First-principles data

compound & space group & system & functional & remark & result & expt. \\
\hline
Pt2S3Se & P21/m, #11 & 2D form, 2 layers thick & sX-LDA & - & calculated lowest direct bandgap 1.445 eV & - \\
CoI3 & R-3, #148 & 2D form, 1-layer & DFT (LDA) & - & calculated lowest direct bandgap 0.758 eV & - \\
Pb3Sn3SeTe5 (110) surface & P2/m, #10 & 11.6 Å slab & mBEEF & - & calculated lowest direct bandgap 0.380 eV & - \\
CsAlSe2 & C2/c, #15 & - & hybrid DFT (HSE06) & - & calculated lowest direct bandgap 3.766 eV & - \\
MgCu2Se2 (11-20) surface & R-3m, #166 & 7.8 Å slab & HSEsol & - & calculated lowest direct bandgap 1.776 eV & - \\
Fr4RbBr5 (100) surface & Immm, #71 & 7.7 Å slab & hybrid DFT (HSE06) & - & calculated lowest direct bandgap 4.266 eV & - \\
β-SrCN2 & R-3m, #166 & - & HISS & - & calculated lowest direct bandgap 5.891 eV & - \\
Sr2TiO3F2 & P4/nmm & (100) surface, 5.6 Å film & r²SCAN+D3(BJ) & - & calculated lowest direct bandgap 3.633 eV & - \\
α-RuP4 (010) surface & - & 11.6 Å slab & hybrid DFT (HSE06) & - & calculated lowest direct bandgap 1.089 eV & bulk RuP4 (r, CdP4 type, P21/c): band gap 0.38 eV (powder, 300 to 500 K, thermal gap, twice the resistivity activation energy, resistivity vs temperature) \\
PbCd2Se3 (010) surface & C2/c, #15 & 18.5 Å slab & HSE12 & - & calculated lowest direct bandgap 1.496 eV & - \\
Li2BaAs2 (100) surface & I4/mmm, #139 & 9.0 Å slab & hybrid DFT (HSE06) & - & calculated lowest direct bandgap 0.815 eV & - \\
Hg5Se3Te2 & Imm2 & (100) surface, 8.9 Å film & hybrid DFT (HSE06) & doubtful: the cells may differ in a second way, such as a distortion that only some of them made, so their differences needn't come from the stated change & calculated lowest direct bandgap 1.316 eV & - \\
anticotunnite Li2O (010) surface & - & 9.3 Å slab & HSE12s & - & calculated lowest direct bandgap 3.882 eV & - \\
scheelite-type LuVO4 (101) surface & - & 9.0 Å slab & DFT (r2SCAN) & - & calculated lowest direct bandgap 3.312 eV & bulk LuVO4 (I41/amd): band gap 3.8 eV (single crystal) \\
RhSeI & P21/m, #11 & 2D form, 1-layer & DFT (PBEsol) & - & calculated lowest direct bandgap 1.111 eV & - \\
Pb3Zn2S5 & C2/m, #12 & - & rev-vdW-DF2 & - & calculated lowest direct bandgap 0.583 eV & - \\
RbIn4I5 (100) surface & I4/m, #87 & 10.9 Å slab & HISS & - & calculated lowest direct bandgap 2.926 eV & - \\
Ag2ZrCl6 & R-3, #148 & - & hybrid DFT (HSE06) & - & calculated lowest direct bandgap 4.240 eV & - \\
Hf2SSe3 & P2/m, #10 & - & DFT (r2SCAN) & - & calculated lowest direct bandgap 1.003 eV & Hf2SSe3 (alloy, P-3m1): band gap 1.35 eV (300 K, optical absorption edge) \\
Mo2S2SeTe & C2/m, #12 & - & rVV10 & - & calculated lowest direct bandgap 1.179 eV & - \\
BeAs2 & P21/c & - & hybrid DFT (HSE06) & - & calculated lowest direct bandgap 1.500 eV & - \\
Si2CGe (110) surface & Fmm2, #42 & 13.0 Å slab & hybrid DFT (HSE06) & - & calculated lowest direct bandgap 0.814 eV & - \\
In5N3As2 & R-3m & (11-20) surface, 5.2 Å film & hybrid DFT (HSE06) & - & calculated lowest direct bandgap 0.280 eV & - \\
Pt3TeS4Se & R3, #146 & 2D form, 2 layers thick & r²SCAN+rVV10 & - & calculated lowest direct bandgap 0.757 eV & - \\
Na3ScF6 (001) surface & P21/c, #14 & 4.1 Å slab & HISS & - & calculated lowest direct bandgap 8.725 eV & - \\
RhClI2 & C2/m, #12 & - & HSE12s & - & calculated lowest direct bandgap 2.274 eV; harmonic mean of the directional hole effective masses 1.112 m₀ & - \\
Sr4SbBr5 (100) surface & C2/m, #12 & 9.2 Å slab & DFT (PBEsol) & - & calculated lowest direct bandgap 1.506 eV & - \\
Ca2MgWO6 & P21/c, #14 & - & HISS+SOC & - & calculated lowest direct bandgap 5.685 eV & - \\
ZnGeO3 ilmenite (10-11) surface & - & 12.4 Å slab & hybrid DFT (HSE06) & - & calculated lowest direct bandgap 3.602 eV & - \\
GaAl2P2Sb (100) surface & I-4m2, #119 & 10.0 Å slab & HLE16 & - & calculated lowest direct bandgap 1.596 eV & - \\
BaTiF6 (11-20) surface & R-3m, #166 & 3.7 Å slab & hybrid DFT (HSE06) & - & calculated lowest direct bandgap 7.114 eV & - \\
CaPb2Te3 (10-10) surface & P-3m1, #164 & 11.8 Å slab & DFT (LDA) & - & calculated lowest direct bandgap 0.803 eV & - \\